First-principles data

1. Pb2ZrTiO6 (P4mm): PBEsol lowest zone-center optical phonon frequency (negative if imaginary) 40.48 1/cm, average high-frequency dielectric constant 6.542, zero-frequency electronic refractive index (directional average) 2.558, birefringence (n$_{e}$ − n$_{o}$) -0.081 [experiment: PbZr0.5Ti0.5O3 (alloy, P4mm): refractive index = 2.54 (film, ellipsometry at 633 nm); PbZr0.5Ti0.5O3 (perovskite, P4mm): electronic permittivity = 5.64 (film, spectroscopic ellipsometry)]
2. BaSnS2 (R-3m), on the lattice of PbSnS2: PBEsol lowest zone-center optical phonon frequency (negative if imaginary) 72.79 1/cm
3. TiIrAl (P3m1, #156): PET-OMat-S (machine-learned potential) lowest zone-center optical phonon frequency (negative if imaginary) 100.7 1/cm
4. wolframite nickel tungstate: r2SCAN (remark: not the ground state) lowest zone-center optical phonon frequency (negative if imaginary) 96.27 1/cm
5. RuCoNiAl (F$\bar{4}$3m, #216): PET-OMat-S (machine-learned potential) lowest zone-center optical phonon frequency (negative if imaginary) 187.3 1/cm
6. LaNaO$_{2}$ (R$\bar{3}$m, #166): PBE lowest zone-center optical phonon frequency (negative if imaginary) -52.89 1/cm, average high-frequency dielectric constant 3.651, zero-frequency electronic refractive index (directional average) 1.911, birefringence (n$_{e}$ − n$_{o}$) -0.213
7. Sb2Te3, sheet, +0.5% biaxial strain in its plane: LDA lowest zone-center optical phonon frequency (negative if imaginary) 48.84 1/cm
8. Sc$_{2}$InAl$_{3}$Cd$_{3}$O$_{12}$ (Cm, #8): SevenNet-0 (machine-learned potential) lowest zone-center optical phonon frequency (negative if imaginary) 74.12 1/cm
9. La$_{2}$MnTiO$_{6}$ (Fm$\bar{3}$m, #225): PET-OMat-S (machine-learned potential) lowest zone-center optical phonon frequency (negative if imaginary) -236.6 1/cm
10. HgPbSSe (Pmm2, #25): SevenNet-0 (machine-learned potential) lowest zone-center optical phonon frequency (negative if imaginary) 11.12 1/cm
11. Ga8P7Sb (Cm): PET-OMat-S (machine-learned potential) lowest zone-center optical phonon frequency (negative if imaginary) 44.56 1/cm
12. rutile TiO2 (P42/mnm), at 4.5 GPa: PBE lowest zone-center optical phonon frequency (negative if imaginary) 60.80 1/cm, average high-frequency dielectric constant 7.906, zero-frequency electronic refractive index (directional average) 2.812 [experiment: TiO2 (rutile, P42/mnm) at ambient pressure: electronic permittivity = 7.33 (low temperature), refractive index = 2.7 (visible)]
13. rocksalt cesium fluoride (Fm$\bar{3}$m, #225), +1% biaxial strain parallel to (001): MACE-MPA-0 (machine-learned potential) lowest zone-center optical phonon frequency (negative if imaginary) 92.73 1/cm
14. ordered AlP$_{0.25}$As$_{0.5}$Sb$_{0.25}$ (P3m1, #156), using the Ga$_{4}$PAs$_{2}$Sb cell parameters: PET-MAD-S 1.6 (machine-learned potential) lowest zone-center optical phonon frequency (negative if imaginary) 52.86 1/cm
15. CdZn$_{5}$S$_{3}$Se$_{3}$ (Cm, #8): PET-OMat-S (machine-learned potential) lowest zone-center optical phonon frequency (negative if imaginary) 36.58 1/cm
16. Sc$_{2}$InN$_{3}$ (P$\bar{3}$m1, #164), -2.4% biaxial strain parallel to (0001): PBE lowest zone-center optical phonon frequency (negative if imaginary) 120.7 1/cm